Calculated properties

Zn2SeTe (P3m1) (uniaxially strained by -1.2% along [0001]) was studied in PET-OMat-S+D3(BJ) (machine-learned potential), where its mean atomic volume equals 25.3 Å³ per atom.

YTlO3 (R32) was studied in r2SCAN, where its mean atomic volume equals 14.6 Å³ per atom.

Nb2CN (Pmmm) was studied in MACE-MPA-0 (machine-learned potential), where its mean atomic volume equals 11.2 Å³ per atom.

Within PBE, potarite (PdHg) is found to have a mean atomic volume of 18.1 Å³ per atom. Experimentally, it has a volume of 16.95 Å³/atom (diffraction).

TaPtSe4 (C2/m) was studied in rev-vdW-DF2, where its mean atomic volume equals 22.9 Å³ per atom.

In5AsSb4 (Imm2) was studied in PBE, where its mean atomic volume equals 35.1 Å³ per atom.

Within LDA, HfTi3AlN3 (P-3m1) is found to have a mean atomic volume of 11.4 Å³ per atom.

AgLi (P4/mmm) was studied in r2SCAN, where its mean atomic volume equals 15.6 Å³ per atom. In the lab, AgLi (Pm-3m) shows a volume of 15.90 Å³/atom (diffraction).

Hf3Ti2N5 (R-3m) (+1% uniaxial strain along [11-20]) was studied in MACE-MPA-0 (machine-learned potential), where its mean atomic volume equals 10.9 Å³ per atom.

Within GFN1-xTB (tight binding), InAlP2 (P3m1) ((11-20) plane strained biaxially by -2%) is found to have a mean atomic volume of 23.3 Å³ per atom.

Ga5AlAs6 (Cm) was studied in r2SCAN, where its mean atomic volume equals 22.8 Å³ per atom.

Li2InPb (Fm-3m) ((001) plane strained biaxially by +3%) was studied in PET-MAD-S 1.6 (machine-learned potential), where its mean atomic volume equals 21.3 Å³ per atom.

Within PBEsol, TaSbSe5 (I4mm) is found to have a mean atomic volume of 44.7 Å³ per atom.

Pd2Si (P63/mmc) (at 4.5 GPa) was studied in PET-OMat-S (machine-learned potential), where its mean atomic volume equals 14.1 Å³ per atom. Measurements on Pd2Si (P-62m) at ambient pressure find a volume of 13.94 Å³/atom (diffraction).

CuBiCl4 (Cmmm) was studied in PBE (remark: doubtful), where its mean atomic volume equals 27.1 Å³ per atom.

Within rev-vdW-DF2, GaB5N5P (P3m1) is found to have a mean atomic volume of 9.3 Å³ per atom.

Within rev-vdW-DF2, Hf4ZrN5 (R-3m) (under 6 GPa pressure) is found to have a mean atomic volume of 11.3 Å³ per atom.

Within PET-OMat-S (machine-learned potential), cubic perovskite SrCoO3 (Pm-3m) is found to have a mean atomic volume of 11.5 Å³ per atom. Measurements on SrCoO3 (Pm-3m) find a volume of 11.23 Å³/atom (diffraction).

W3MoO12 (P4mm) (at 4 GPa) was studied in PBEsol, where its mean atomic volume equals 13.6 Å³ per atom.

Within SevenNet-0 (machine-learned potential), NiAs-type PtSb (P6_3/mmc) is found to have a mean atomic volume of 21.3 Å³ per atom. Experiment gives it a volume of 20.20 Å³/atom (diffraction).

Within GFN1-xTB (tight binding), Ti2Pt3Se10 (P-3m1) is found to have a mean atomic volume of 18.7 Å³ per atom.

Li3Bi (P63/mmc) was studied in LDA, where its mean atomic volume equals 19.7 Å³ per atom.

Within CHGNet 0.3.0 (machine-learned potential), rhombohedral Ni3Se2 (R32) ((0001) plane strained biaxially by -1.5%) is found to have a mean atomic volume of 15.1 Å³ per atom. Experiment gives unstrained Ni3Se2 (R32) a volume of 15.21 Å³/atom (diffraction).

Within LDA, YCoO3 (R-3c) is found to have a mean atomic volume of 9.7 Å³ per atom.